DFT results

Li12TaBi3O16 (R3m) by PBEsol -> E_form -1.8 eV/atom
V4GaC3 (P63/mmc), B substituting for C (site 1 of 2), 5.56% B by r²SCAN -> electronic DOS in a window of about ±0.4 eV centered on the Fermi energy 0.406 states/eV per atom
CaBiO2I(100) surface (I4mm), 9.9 Å slab by r²SCAN -> ionization energy 4.3 eV
Ag5Sn(100) surface (C2/m), 9.5 Å slab by r2SCAN+SOC -> work function 4.5 eV
Hf2RuRh (Fm-3m), (110) surface, 4.6 Å film by PBEsol -> surface energy per unit area 1.9 J/m2
Li2NiIn(110) surface (F-43m), 8.7 Å slab by r²SCAN -> electronic DOS in a window of about ±0.2 eV centered on the Fermi energy 0.531 states/eV per atom
Sc2Zr2Fe2Si3Ge (Cm) by PBEsol -> E_form -0.8 eV/atom
Hf4GaSnN2(11-20) surface (P-6m2), 8.0 Å slab by r2SCAN+SOC (remark: doubtful: it includes the strain energy of another functional's geometry) -> surface energy per unit area 1.7 J/m2
In3Al4P2As5 (Cm), neutral Al vacancy (V_{Al}) (site 1 of 4), 42-atom supercell, referenced to the pure elements by r²SCAN (remark: doubtful) -> E_f 4.8 eV
NaTl3Br4 (Cmmm), Br-site Te (Te_{Br}) (next to 2 Na and 4 Tl), with 25% tellurium by TASK (remark: doubtful) -> net spin magnetic moment per cell 0.334 μ_B, maximum atom-resolved spin moment 0.140 μ_B
CaMgYZn (F-43m), Zn-site Cu (Cu_{Zn}), 1 in every 8 substituted by OFR2 (remark: doubtful: it includes the strain energy of another functional's geometry) -> substitution energy E_sub 0.6 eV
GePbC(11-20) surface (P-3m1), 5.8 Å slab by LDA -> work function 4.8 eV
ordered Ba0.5Ca0.5(100) surface (P4/nmm), 7.0 Å slab by HSE12s -> calculated E_gap 0.0 eV
Se (C2/c) by r2SCAN+D3(BJ) (remark: doubtful: it relaxed to a cell whose proportions differ from the given one's by over 8%) -> cell volume per atom 29 Å³/atom; vs measured: Se (P21/c): volume = 28.47 Å³/atom (173 K, diffraction)
tetragonal PTO (P4mm), Pb-site Zr (Zr_{Pb}), 1 in every 8 substituted by r²SCAN -> lattice constant a 3.823 Å, c-axis lattice parameter 4.503 Å, mean distance between the dopant and its 8 nearest neighbours 2.271 Å, relative change in mean atomic volume -0.668 %
CoPdGe2Si2(11-20) surface (R3m), 4.0 Å slab by PBEsol -> surface energy per unit area 1.2 J/m2
Nb5Si3 (pentaniobium trisilicide) (Fmmm), Si-site In (In_{Si}) (site 3 of 3), 1 in every 12 substituted by r²SCAN -> electronic DOS in a window of about ±0.4 eV centered on the Fermi energy 0.371 states/eV per atom
monoclinic lanthanum tantalate by SevenNet-l3i5 (machine-learned potential) -> E_form -3.3 eV/atom
Sc3ZnAl3Si2 (P-62m) by PBEsol -> E_form -0.6 eV/atom
YTaN2(010) surface (Pnma), 4.8 Å slab by r²SCAN -> work function 3.4 eV
Y2Rh3GaGe4 (P-4m2), neutral Ga antisite on the Rh site (Ga_{Rh}) (5-fold site), 30-atom supercell, referenced to the pure elements by HSE06 (remark: doubtful: it includes the strain energy of another functional's geometry) -> E_f 1.2 eV
Sr2OTe (P4/nmm), Te-site I (I_{Te}), 1 in every 8 substituted by HSE06 -> calculated largest spacing between adjacent energy levels near the Fermi level 2.732 eV, calculated E_LUMO − E_HOMO 0.000 eV
YIrZn(100) surface (Cmcm), 8.3 Å slab by LDA -> electronic DOS in a window of about ±0.2 eV centered on the Fermi energy 0.392 states/eV per atom
Nb13Rh3 (Amm2) by r²SCAN -> electronic DOS in a window of about ±0.4 eV centered on the Fermi energy 0.800 states/eV per atom